compound	symmetry	theory	result	lab value
Ge4Nb3Ti3	Amm2, No. 38	r²SCAN	unscreened free-carrier plasma energy ħω_p 2.83 eV; lowest principal unscreened plasma frequency 2.68 eV; lowest plasmon frequency 19.17 eV; solar absorptance αs (opaque) 45 %; daylight transmittance of a 10 nm film 24 %; hyperbolic bandwidth 0.00 eV	-
WMoNi2	Pm	r²SCAN	unscreened free-carrier plasma energy ħω_p 5.41 eV; lowest principal unscreened plasma frequency 3.88 eV; lowest plasmon frequency 17.42 eV; solar absorptance αs (opaque) 36 %; daylight transmittance of a 10 nm film 14 %; hyperbolic bandwidth 0.00 eV	-
Sr4MgZn2	R-3m	r²SCAN	unscreened free-carrier plasma energy ħω_p 2.49 eV; lowest plasmon frequency 8.91 eV; localized surface plasmon resonance quality factor −ε1/ε2 at 633 nm 0.51; solar absorptance αs (opaque) 37 %; daylight transmittance of a 10 nm film 46 %; hyperbolic bandwidth 0.00 eV	-
Au7In2Si2Sr	C2/m, No. 12	r²SCAN	unscreened free-carrier plasma energy ħω_p 4.42 eV; lowest principal unscreened plasma frequency 3.50 eV; lowest plasmon frequency 11.35 eV; localized surface plasmon resonance quality factor −ε1/ε2 at 633 nm 0.49; solar absorptance αs (opaque) 35 %; daylight transmittance of a 10 nm film 24 %	-
B4Zr3	Immm, No. 71	r²SCAN	unscreened free-carrier plasma energy ħω_p 4.30 eV; lowest principal unscreened plasma frequency 3.26 eV; lowest plasmon frequency 20.01 eV; solar absorptance αs (opaque) 49 %; daylight transmittance of a 10 nm film 29 %; hyperbolic bandwidth 0.00 eV	-
Ir3Mg13	R-3c, No. 167	r²SCAN	unscreened free-carrier plasma energy ħω_p 3.13 eV; lowest plasmon frequency 13.02 eV; localized surface plasmon resonance quality factor −ε1/ε2 at 633 nm 0.08; solar absorptance αs (opaque) 36 %; daylight transmittance of a 10 nm film 29 %; hyperbolic bandwidth 0.00 eV	-
CaPd2Ti	P4/mmm, No. 123	r²SCAN	unscreened free-carrier plasma energy ħω_p 4.20 eV; lowest principal unscreened plasma frequency 3.08 eV; lowest plasmon frequency 10.35 eV; localized surface plasmon resonance quality factor −ε1/ε2 at 633 nm 0.27; solar absorptance αs (opaque) 42 %; daylight transmittance of a 10 nm film 34 %	-
Cu2Ga2LaMg	P-3m1, No. 164	r²SCAN	unscreened free-carrier plasma energy ħω_p 4.79 eV; lowest principal unscreened plasma frequency 3.69 eV; lowest plasmon frequency 13.14 eV; localized surface plasmon resonance quality factor −ε1/ε2 at 633 nm 0.13; solar absorptance αs (opaque) 40 %; daylight transmittance of a 10 nm film 30 %	-
AuPdZn	I4mm, No. 107	r²SCAN	unscreened free-carrier plasma energy ħω_p 7.07 eV; lowest principal unscreened plasma frequency 6.87 eV; localized surface plasmon resonance quality factor −ε1/ε2 at 633 nm 1.3; solar absorptance αs (opaque) 26 %; daylight transmittance of a 10 nm film 38 %; hyperbolic bandwidth 0.00 eV	-
Al7La2Zn	P4mm, No. 99	r²SCAN	unscreened free-carrier plasma energy ħω_p 4.38 eV; lowest principal unscreened plasma frequency 4.30 eV; lowest plasmon frequency 13.49 eV; localized surface plasmon resonance quality factor −ε1/ε2 at 633 nm 0.03; solar absorptance αs (opaque) 37 %; daylight transmittance of a 10 nm film 16 %	-
Y2BiAs	P63/mmc	r²SCAN+rVV10	unscreened free-carrier plasma energy ħω_p 2.30 eV; lowest principal unscreened plasma frequency 1.80 eV; lowest plasmon frequency 15.51 eV; solar absorptance αs (opaque) 61 %; daylight transmittance of a 10 nm film 37 %; hyperbolic bandwidth 0.00 eV	-
MnPt3	P6_3/mmc, No. 194	r²SCAN	unscreened free-carrier plasma energy ħω_p 5.69 eV; lowest principal unscreened plasma frequency 5.37 eV; localized surface plasmon resonance quality factor −ε1/ε2 at 633 nm 0.32; solar absorptance αs (opaque) 34 %; daylight transmittance of a 10 nm film 23 %; hyperbolic bandwidth 0.00 eV	-
YZn3Zr	Cmcm, No. 63	r²SCAN	unscreened free-carrier plasma energy ħω_p 3.78 eV; lowest principal unscreened plasma frequency 2.26 eV; lowest plasmon frequency 14.21 eV; localized surface plasmon resonance quality factor −ε1/ε2 at 633 nm 0.46; solar absorptance αs (opaque) 42 %; daylight transmittance of a 10 nm film 41 %	-
BiSnTi6	Pm-3, No. 200	r²SCAN	unscreened free-carrier plasma energy ħω_p 2.65 eV; lowest plasmon frequency 16.66 eV; localized surface plasmon resonance quality factor −ε1/ε2 at 633 nm 0.05; solar absorptance αs (opaque) 44 %; daylight transmittance of a 10 nm film 25 %; mean imaginary dielectric constant ε₂ due to interband transitions at wavelengths of 800 to 2500 nm 36	-
CNb4S5	C2/m, No. 12	r²SCAN	unscreened free-carrier plasma energy ħω_p 2.69 eV; lowest principal unscreened plasma frequency 0.70 eV; lowest plasmon frequency 21.62 eV; solar absorptance αs (opaque) 54 %; daylight transmittance of a 10 nm film 25 %; hyperbolic bandwidth 0.43 eV	-
Ca2MgPt3Si4	P-4m2, No. 115	r²SCAN	unscreened free-carrier plasma energy ħω_p 5.12 eV; lowest principal unscreened plasma frequency 4.11 eV; lowest plasmon frequency 16.66 eV; localized surface plasmon resonance quality factor −ε1/ε2 at 633 nm 0.74; solar absorptance αs (opaque) 37 %; daylight transmittance of a 10 nm film 43 %	-
Ca2MgPd4As3	P-4m2	r²SCAN	unscreened free-carrier plasma energy ħω_p 3.68 eV; lowest principal unscreened plasma frequency 3.62 eV; lowest plasmon frequency 14.00 eV; localized surface plasmon resonance quality factor −ε1/ε2 at 633 nm 0.48; solar absorptance αs (opaque) 46 %; daylight transmittance of a 10 nm film 48 %	-
Ga3Ni2PdSc3	P-62m, No. 189	r²SCAN	unscreened free-carrier plasma energy ħω_p 3.93 eV; lowest principal unscreened plasma frequency 2.99 eV; lowest plasmon frequency 13.05 eV; solar absorptance αs (opaque) 45 %; daylight transmittance of a 10 nm film 18 %; hyperbolic bandwidth 0.00 eV	-
NiSi	Pmmn	r²SCAN	unscreened free-carrier plasma energy ħω_p 5.11 eV; lowest principal unscreened plasma frequency 4.85 eV; lowest plasmon frequency 21.47 eV; solar absorptance αs (opaque) 46 %; daylight transmittance of a 10 nm film 23 %; hyperbolic bandwidth 0.00 eV	NiSi (Pnma): plasma energy 3.8 eV (Drude fit to optical constants)
AgPt2Zn6	C2/m, No. 12	r²SCAN	unscreened free-carrier plasma energy ħω_p 6.79 eV; lowest principal unscreened plasma frequency 6.26 eV; lowest plasmon frequency 12.39 eV; localized surface plasmon resonance quality factor −ε1/ε2 at 633 nm 0.75; solar absorptance αs (opaque) 28 %; daylight transmittance of a 10 nm film 28 %	-
Ga2Ni4YZr	P-6m2, No. 187	r²SCAN	unscreened free-carrier plasma energy ħω_p 4.27 eV; lowest principal unscreened plasma frequency 2.87 eV; lowest plasmon frequency 14.50 eV; localized surface plasmon resonance quality factor −ε1/ε2 at 633 nm 0.02; solar absorptance αs (opaque) 42 %; daylight transmittance of a 10 nm film 30 %	-
Ag5Mg2Zn2	P-6m2, No. 187	r²SCAN	unscreened free-carrier plasma energy ħω_p 7.92 eV; lowest principal unscreened plasma frequency 7.14 eV; lowest plasmon frequency 7.75 eV; localized surface plasmon resonance quality factor −ε1/ε2 at 633 nm 1.6; solar absorptance αs (opaque) 20 %; daylight transmittance of a 10 nm film 30 %	-
Ba3LiO9Os2	P6_3/mmc, No. 194	r²SCAN	unscreened free-carrier plasma energy ħω_p 0.55 eV; lowest principal unscreened plasma frequency 0.45 eV; lowest plasmon frequency 0.48 eV; width of the transparency window above the plasmon 0.57 eV; solar absorptance αs (opaque) 77 %; daylight transmittance of a 10 nm film 70 %	-
GaGe4Pt3Sr2	P-4m2, No. 115	r²SCAN	unscreened free-carrier plasma energy ħω_p 4.94 eV; lowest principal unscreened plasma frequency 3.25 eV; lowest plasmon frequency 13.75 eV; localized surface plasmon resonance quality factor −ε1/ε2 at 633 nm 0.27; solar absorptance αs (opaque) 38 %; daylight transmittance of a 10 nm film 29 %	-
PPtY	P6_3/mmc, No. 194	r²SCAN	unscreened free-carrier plasma energy ħω_p 3.94 eV; lowest principal unscreened plasma frequency 3.09 eV; lowest plasmon frequency 17.06 eV; solar absorptance αs (opaque) 53 %; daylight transmittance of a 10 nm film 47 %; hyperbolic bandwidth 0.00 eV	-
AuBi2Pu	P4/nmm, No. 129	r²SCAN+rVV10	unscreened free-carrier plasma energy ħω_p 3.19 eV; lowest principal unscreened plasma frequency 1.52 eV; lowest plasmon frequency 12.71 eV; solar absorptance αs (opaque) 38 %; daylight transmittance of a 10 nm film 19 %; hyperbolic bandwidth 0.00 eV	-
Mg3Pd	Pnma	r²SCAN	unscreened free-carrier plasma energy ħω_p 5.78 eV; lowest principal unscreened plasma frequency 5.10 eV; lowest plasmon frequency 9.91 eV; localized surface plasmon resonance quality factor −ε1/ε2 at 633 nm 2.0; solar absorptance αs (opaque) 17 %; daylight transmittance of a 10 nm film 33 %	-
Ba4Pt3Ag	Pmm2	r²SCAN	unscreened free-carrier plasma energy ħω_p 2.94 eV; lowest principal unscreened plasma frequency 2.42 eV; lowest plasmon frequency 8.58 eV; solar absorptance αs (opaque) 57 %; daylight transmittance of a 10 nm film 36 %; hyperbolic bandwidth 0.00 eV	-
Pd3ZnSb	P21/m	r²SCAN	unscreened free-carrier plasma energy ħω_p 5.45 eV; lowest principal unscreened plasma frequency 4.20 eV; lowest plasmon frequency 13.85 eV; localized surface plasmon resonance quality factor −ε1/ε2 at 633 nm 0.22; solar absorptance αs (opaque) 38 %; daylight transmittance of a 10 nm film 32 %	-
Ca3Pt	Cmcm	r²SCAN+rVV10	unscreened free-carrier plasma energy ħω_p 2.66 eV; lowest principal unscreened plasma frequency 2.13 eV; lowest plasmon frequency 9.43 eV; localized surface plasmon resonance quality factor −ε1/ε2 at 633 nm 0.87; solar absorptance αs (opaque) 37 %; daylight transmittance of a 10 nm film 49 %	-
CrV2W3	Cmmm, No. 65	r²SCAN	unscreened free-carrier plasma energy ħω_p 6.51 eV; lowest principal unscreened plasma frequency 6.26 eV; lowest plasmon frequency 12.28 eV; solar absorptance αs (opaque) 36 %; daylight transmittance of a 10 nm film 16 %; hyperbolic bandwidth 0.00 eV	-
SnAs2	Pa-3	r²SCAN+rVV10	unscreened free-carrier plasma energy ħω_p 3.06 eV; lowest plasmon frequency 16.63 eV; solar absorptance αs (opaque) 50 %; daylight transmittance of a 10 nm film 19 %; mean imaginary dielectric constant ε₂ due to interband transitions at wavelengths of 800 to 2500 nm 17	-